First-principles data

With PBE, we obtain for CoPd [C2/m] a density of states within about 0.2 eV of the Fermi energy of 1.176 states/eV per atom, a mean Fermi speed of 2.657 10⁵ m/s, a spin polarization near the Fermi level of -78.05 % and a largest local magnetic moment (spin contribution) of 1.968 Bohr magnetons. As measured, Co0.5Pd0.5 (alloy, Fm-3m) has an ordered moment of 1.97 μB (for Co, magnetic diffuse neutron scattering).

Calculations on Ta₂CN [P6̄m2] (+2.4% strain applied along the [0001] axis) with PBE yield a density of states within about 0.2 eV of the Fermi energy of 0.545 states/eV per atom, a mean Fermi speed of 3.747 10⁵ m/s, an E_strained − E_unstrained of 14.44 meV per atom and a stress along the uniaxial loading direction (positive for tension) of 17.03 GPa.

Calculations on TiWO₅ [Amm2] with r²SCAN+rVV10 yield a density of states within about 0.2 eV of the Fermi energy of 0.054 states/eV per atom.

Calculations on AgInSe2 [I4/mcm] with LDA yield a density of states within about 0.2 eV of the Fermi energy of 0.030 states/eV per atom.

Calculations on Sr₂CrGeO₆ [Fm3̄m] (fixed Sr₂CrSnO₆ cell) with PBEsol yield a density of states within about 0.2 eV of the Fermi energy of 0.408 states/eV per atom, a spin polarization near the Fermi level of 100 % and a largest local magnetic moment (spin contribution) of 1.995 Bohr magnetons.

With PBEsol, we obtain for MoRu₂Al [Fm3̄m] (fixed MoCo₂Al cell) a density of states within about 0.2 eV of the Fermi energy of 0.656 states/eV per atom and a mean Fermi speed of 3.271 10⁵ m/s.

Calculations on FeNiB₂ [Amm2] (-2% strain applied along the [010] axis) with PBEsol yield a density of states within about 0.2 eV of the Fermi energy of 0.458 states/eV per atom, a mean Fermi speed of 2.814 10⁵ m/s, a spin polarization near the Fermi level of 5.92 %, a largest local magnetic moment (spin contribution) of 0.711 Bohr magnetons, an E_strained − E_unstrained of 2.261 meV per atom and a stress along the uniaxial loading direction (positive for tension) of -4.445 GPa.

Calculations on cubic perovskite lanthanum orthoferrite (P = 2 GPa) with WC yield a density of states within about 0.2 eV of the Fermi energy of 0.491 states/eV per atom, a spin polarization near the Fermi level of -61.06 % and a largest local magnetic moment (spin contribution) of 2.440 Bohr magnetons. In the lab, LaFeO3 (Pnma) at ambient pressure shows an ordered moment of 4.6 μB (for Fe).

With PBEsol, we obtain for L10 NiFe [P4/mmm] ((001) in-plane biaxial strain of +1%) a density of states within about 0.2 eV of the Fermi energy of 0.636 states/eV per atom, a mean Fermi speed of 4.563 10⁵ m/s, a spin polarization near the Fermi level of -39.11 %, a largest local magnetic moment (spin contribution) of 2.564 Bohr magnetons, an E_strained − E_unstrained of 1.893 meV per atom and an average of the two in-plane principal stresses (tension taken as positive) of 2.835 GPa. Experimentally, unstrained Fe0.5Ni0.5 (alloy, Fm-3m) has an ordered moment of 2.54 μB (single crystal, for Fe, 300 K, disordered, neutron scattering).

With LAK, we obtain for In₄GaN₂As₃ [R3m] a density of states within about 0.2 eV of the Fermi energy of 0.114 states/eV per atom.

With optB86b-vdW, we obtain for MoH [P4₂/mmc] (fixed TiH cell) a density of states within about 0.2 eV of the Fermi energy of 0.684 states/eV per atom and a mean Fermi speed of 4.321 10⁵ m/s.

Calculations on Hf₂Mo₃N₅ [R3̄m] with PBE (remark: doubtful) yield a density of states within about 0.2 eV of the Fermi energy of 0.560 states/eV per atom.

Calculations on theta-tantalum mononitride [P6̄m2] with PBEsol yield a density of states within about 0.2 eV of the Fermi energy of 0.035 states/eV per atom, an isotropic shear modulus μ (Hill approximation) of 256.0 GPa, an aggregate Young's modulus Y (VRH) of 622.4 GPa, a c11 of 673.5 GPa, a c12 of 219.1 GPa and a c13 of 161.8 GPa. Experiment gives TaN (ε, P-62m) a Young's modulus of 575.65 GPa (293 K).

With PBE, we obtain for Mn₂GaSi [Pmn2₁] (ferromagnetic (100) planes stacked antiferromagnetically) a density of states within about 0.2 eV of the Fermi energy of 0.767 states/eV per atom, a largest local magnetic moment (spin contribution) of 1.749 Bohr magnetons and an energy relative to the FM-initialized state of 37.07 meV per Mn atom.

With optB86b-vdW, we obtain for Sr₂ScReO₆ [Fm3̄m] ((001) in-plane biaxial strain of +1.5%) a density of states within about 0.2 eV of the Fermi energy of 0.439 states/eV per atom.

Calculations on TaWMoRu [F-43m] (+3% biaxial strain in the (001) plane, other dimensions held) with LAK yield a density of states within about 0.2 eV of the Fermi energy of 0.675 states/eV per atom and a mean Fermi speed of 3.951 10⁵ m/s.

Calculations on L10 TiGa with LDA yield a density of states within about 0.2 eV of the Fermi energy of 0.689 states/eV per atom and a mean Fermi speed of 4.258 10⁵ m/s.

With vdW-DF-cx, we obtain for NbMoS2Se2 [P3m1] a density of states within about 0.2 eV of the Fermi energy of 0.471 states/eV per atom.

Calculations on hexagonal diamond tin [P6₃/mmc] ((112̄0) in-plane biaxial strain of -3%) with PBE yield a density of states within about 0.2 eV of the Fermi energy of 0.069 states/eV per atom, an E_strained − E_unstrained of 16.41 meV per atom and an average of the two in-plane principal stresses (tension taken as positive) of -2.387 GPa.

Calculations on tin carbide (SnC) [Fm3̄m] with r2SCAN yield a density of states within about 0.2 eV of the Fermi energy of 0.391 states/eV per atom and a mean Fermi speed of 6.825 10⁵ m/s.

With PBE, we obtain for Si₅CGe₄ [R3m] a density of states within about 0.2 eV of the Fermi energy of 0.082 states/eV per atom.

Calculations on TiMoN2 [P63/mmc] (at 16 GPa) with WC yield a density of states within about 0.2 eV of the Fermi energy of 0.579 states/eV per atom.

With r2SCAN, we obtain for LaB₂ [I4/mmm] a density of states within about 0.2 eV of the Fermi energy of 0.517 states/eV per atom and a mean Fermi speed of 5.580 10⁵ m/s.

Calculations on gamma-titanium monohydride [P4₂/mmc] with RPBE yield a density of states within about 0.2 eV of the Fermi energy of 0.547 states/eV per atom and a mean Fermi speed of 2.565 10⁵ m/s.

Calculations on Y₃Ti₃Al₂C₂ [P4mm] (biaxially strained by +4.5% in the (100) plane, cell otherwise fixed) with LDA yield a density of states within about 0.2 eV of the Fermi energy of 0.808 states/eV per atom.

With PBE, we obtain for ordered In₀.₅Al₀.₅Sb₀.₅As₁.₅ [Imm2] a density of states within about 0.2 eV of the Fermi energy of 0.285 states/eV per atom.

Calculations on ReMn₅Pt₂ [Amm2] (-2.4% strain applied along the [001] axis) with PBE yield a density of states within about 0.2 eV of the Fermi energy of 0.550 states/eV per atom.

Calculations on Sc₃CoBC₃ [Cm] with PBEsol yield a density of states within about 0.2 eV of the Fermi energy of 0.457 states/eV per atom.

Calculations on CoTi [Pm3̄m] (fixed CoFe cell) with WC yield a density of states within about 0.2 eV of the Fermi energy of 1.187 states/eV per atom and a largest local magnetic moment (spin contribution) of 0.000 Bohr magnetons.

With SCAN, we obtain for LuDyFe₄ [F4̄3m] ((001) in-plane biaxial strain of +1.2%) a density of states within about 0.2 eV of the Fermi energy of 0.925 states/eV per atom, a spin polarization near the Fermi level of -41.70 % and a largest local magnetic moment (spin contribution) of 5.430 Bohr magnetons.

With LDA, we obtain for δ-ferrous selenide ((0001) in-plane biaxial strain of +0.75%) a density of states within about 0.2 eV of the Fermi energy of 1.186 states/eV per atom, a mean Fermi speed of 2.843 10⁵ m/s, a spin polarization near the Fermi level of -43.11 % and a largest local magnetic moment (spin contribution) of 2.121 Bohr magnetons.

With rVV10, we obtain for GaNbZr₂H₆ [Amm2] (P = 1.5 GPa) a density of states within about 0.2 eV of the Fermi energy of 0.373 states/eV per atom.